Computed values

We ran Tersoff (force field) on SiGe in P-6m2 (remark: without LO-TO splitting) and found that its highest zone-center phonon is 503 cm-1. As measured, Si0.5Ge0.5 (diamond-type random alloy, Fd-3m) has a highest zone-centre phonon of 490 cm⁻¹ (film, 300 K, Raman scattering).